Hg₃ZnS₂Te₂ (P3m1, no. 156), -2.4% (0001) biaxial strain | SevenNet-l3i5+D3(BJ) (machine-learned potential) | volume 27.9 Å³ per atom
mercury chromite (I4₁/amd, no. 141), -3% (100) biaxial strain | HSE | volume 11.3 Å³ per atom [measured: unstrained HgCr2O4 (Fd-3m): volume = 11.53 Å³/atom (293 K, diffraction)]
Hf₂SnGeO₈ (I4̄m2, no. 119) | r²SCAN | lattice constant a 6.702 Å | lattice constant c 6.536 Å | density 7.650 g/cm³ | mean distance to the nearest neighbour 1.884 Å | shortest distance from Ge to its first shell of neighbours 1.759 Å | longest distance from Ge to its first shell of neighbours 1.759 Å
YMnFeSi2 (F222), F222 order | optPBE-vdW | net moment 0.50 μB per atom
Mn₆CN₂ (P3̄1m, no. 162) | SOGGA | density of states within about 0.2 eV of the Fermi level 0.808 states/eV per atom | spin polarisation near the Fermi level 11.66 % | largest spin moment on one atom 1.813 μB
Sr₂RuAlSe₆ (Fm3̄m, no. 225) | MACE-MPA-0 (machine-learned potential) | lowest optical phonon at the zone centre (negative if imaginary) -94.33 cm⁻¹
Ag₃CuAl₄ (Pmmm, no. 47) | PET-OMat-S (machine-learned potential) | volume 16.0 Å³ per atom
Sc₂ZrIn (P4/mmm, no. 123) | LAK | volume 24.4 Å³ per atom
AgAlHBr3 (P1) | HSE | computed band gap 5.18 eV
ZrTiC₂ (P3̄m1, no. 164) | PBEsol+DMFT | largest lasting moment of a d shell in the paramagnet 0.062 μB | largest instantaneous moment of a d shell 1.479 μB | mass enhancement of the quasiparticles 1.023
Ru3Cu2Co2 (C2/m) | DFT-LDA | density of states within about 0.2 eV of the Fermi level 1.179 states/eV per atom | spin polarisation near the Fermi level -8.55 % | largest spin moment on one atom 1.033 μB
Ba₆FeCoC₈ (P1̄, no. 2) | GGA-PBEsol | net moment 0.07 μB per atom
CO2-III (Cmce) | GW (G0W0@r²SCAN) | computed band gap 10.76 eV
HfGe₇N₈O₄ (Imm2, no. 44) | AM05 (remark: doubtful: the gap is so narrow that the bands may be crossed or inverted) | computed smallest direct gap 0.050 eV
Pt₅LiAg₂ (I4/mmm, no. 139) | GGA-PBEsol | volume 14.9 Å³ per atom
AlBN₂ (P4̄m2, no. 115), +3% (110) biaxial strain | WC | mean electron mass 0.41 electron masses
Cu₂InAlO₄ (P2/m, no. 10) | GW (G0W0@PBE) | computed smallest direct gap 2.398 eV
KAgGe₂H₆ (Pm, no. 6) | GGA-PBEsol | computed band gap 1.72 eV
C₁₀H₈Cl₂CuI₂N₂ (P1̄, no. 2), uniaxially strained by +1.5% along [100] | r²SCAN-L | net moment 0.04 μB per atom
PrMgPO (R3̄m, no. 166) | GGA-PBEsol | density of states within about 0.2 eV of the Fermi level 1.698 states/eV per atom | spin polarisation near the Fermi level 100 % | largest spin moment on one atom 1.867 μB
ZrSnSi₂O₈ (I4̄, no. 82), -3% (001) biaxial strain | HSE | onset of strong absorption (10 per μm) 5.908 eV | reflectance at 589 nm 10.06 % | refractive index at 589 nm 1.929 | extinction coefficient at 589 nm 0.000 | refractive index at 193 nm 2.312 | extinction coefficient at 193 nm 0.303
K₂SiAsP (Ima2, no. 46), uniaxially strained by -2.4% along [001] | HSE | computed smallest direct gap 2.355 eV | energy relative to the unstrained cell 1.675 meV/atom | uniaxial stress, positive in tension -0.783 GPa
LaYAl₂O₆ (Pmma, no. 51), Pmma configuration, 67% heteroatomic pairs | DFT-LDA (remark: doubtful: it includes the strain energy of another functional's geometry) | energy relative to the Imm2 order 4.693 meV/atom
CsGdO2 (P63/mmc), +3% biaxial strain in the (0001) plane | MACE-MPA-0+D3(BJ) (machine-learned potential) | volume 19.7 Å³ per atom
PbCd₄S₃Se₂ (R3m, no. 160) | GGA-PBEsol | hole mass (harmonic mean over directions) 0.372 m_e
MnPd₅ (Amm2, no. 38), uniaxially strained by +1.5% along [100] | HSE | density of states within about 0.4 eV of the Fermi level 0.722 states/eV per atom | spin polarisation near the Fermi level -20.21 %
HfZr₂TiN₂ (Amm2, no. 38) | r²SCAN | reflectance at 589 nm 46.59 % | refractive index at 589 nm 3.176 | extinction coefficient at 589 nm 2.520 | refractive index at 193 nm 2.015 | extinction coefficient at 193 nm 1.894
C₂ClNO (P1̄, no. 2), at a pressure of 1 GPa | rev-vdW-DF2 | mean electron mass 2.97 electron masses
VSi (Fm3̄m, no. 225) | GGA-PBEsol | energy of formation -0.03 eV per atom
MAX-phase niobium gallium carbide, uniaxially strained by +0.5% along [0001] | GGA-PBEsol | density of states within about 0.2 eV of the Fermi level 0.426 states/eV per atom | energy relative to the unstrained cell 0.243 meV/atom | uniaxial stress, positive in tension 1.022 GPa
In7Te10 (R32) | GGA-PBEsol | hole mass (harmonic mean over directions) 1.852 m_e
COSe (R3m) | r²SCAN+D3(BJ) | hole mass (harmonic mean over directions) 2.335 m_e | shear modulus (Hill average) 4.19 GPa | Young's modulus (Hill average) 10.43 GPa | elastic constant C11 10.51 GPa | elastic constant C12 3.95 GPa